1. CsAu(IO3)4 (space group C2): r²SCAN volume per atom 17.6 Å³/atom; vs measured: volume 17.16 Å³/atom (293 K, diffraction)
2. (110)-oriented TlGaS2 surface (space group I4/mcm): band alignment in G0W0 (on r2SCAN's bands) G₀W₀ ionisation potential (IP) 5.47 eV, electron affinity χ of the lowest-energy surface from G_0W_0 3.74 eV
3. LaWO4Cl (space group Pnma): G0W0@r2SCAN theoretical G0W0 band gap 5.54 eV
4. germanium-doped GaSb with a dopant concentration of 10^19.9 cm⁻³, annealed at 350 °C after growth at 575 °C, an anion share of 0 and a hydrogen partial pressure of 10^−3 bar: VASP (PBEsol with hybrid band edges) decimal logarithm of the hole number density per cubic centimetre 19.89, acceptor level measured from the valence-band edge 0.0104 eV, log10 of the compensating charge density in e/cm³ 17.91, solute supersaturation Δμ -0.177 eV
5. (10-10)-oriented Ti5CuSn3 surface (space group P63/mcm): RPBE (remark: relaxed again to a volume 10% larger than its try's) ΔE_Cl (RPBE) -2.22 eV, DFT-RPBE OH adsorption energy -1.84 eV, RPBE ΔΔE_ads (Cl − OH) -0.38 eV
6. La2PtAu (space group Fm-3m): r2SCAN+rVV10 volume per atom 25.1 Å³/atom
7. Cs2Al2O(PO4)2 (space group P-1): r²SCAN formation energy from the elements -2.79 eV/atom
8. Sc2MgPo2Te2 (space group R-3m): PBEsol theoretical density 6.33 g/cm^3